With r2SCAN+rVV10, we obtain for monoclinic CuSe₂Cl in P2₁ a volume per atom of 24.4 Å³/atom. Calculations on monoclinic Gd₄AsP₂ in C2/c with r²SCAN yield a volume per atom of 26.8 Å³/atom. Calculations on trigonal AgAsTeO₆ in P312 with r²SCAN yield a volume per atom of 12.9 Å³/atom. Calculations on tetragonal Ba₂CuO₂F₂ in I4/mmm with r²SCAN yield a volume per atom of 16.8 Å³/atom. Calculations on orthorhombic Mn₂BeB₂ in Cmmm with r²SCAN yield a volume per atom of 8.4 Å³/atom. With r²SCAN, we obtain for orthorhombic NaFeGeF₇ in Imma a volume per atom of 14.3 Å³/atom. With r²SCAN, we obtain for KYbV2O7 in C2 a volume per atom of 15.4 Å³/atom. With r²SCAN, we obtain for monoclinic Li₄Mo₃O₁₁ in C2 a volume per atom of 16.8 Å³/atom. Calculations on orthorhombic FeV₂O₄ with PBE+U yield a volume per atom of 11.2 Å³/atom. Experiment gives FeV2O4 (Fd-3m) a volume of 10.79 Å³/atom (diffraction). With r²SCAN, we obtain for tetragonal NaLi₂BN₂ in P-42₁m a volume per atom of 11.0 Å³/atom. With r2SCAN+U, we obtain for NaVF3 in R3c a volume per atom of 12.6 Å³/atom. With GGA-PBE, we obtain for monoclinic Cs₃Na₂SiAs₃ in C2/m a volume per atom of 33.5 Å³/atom. Calculations on cubic In₃NbTe₄ in I-43m with HSE yield a volume per atom of 35.3 Å³/atom. Calculations on ErCr2B6 in Immm with GGA-PBE yield a volume per atom of 9.1 Å³/atom. With r2SCAN+rVV10, we obtain for Sr4Zn2Sn3N8 in P-3m1 a volume per atom of 14.0 Å³/atom. Calculations on cubic Li₂NdPb₆ in F-43m with r²SCAN yield a volume per atom of 28.2 Å³/atom.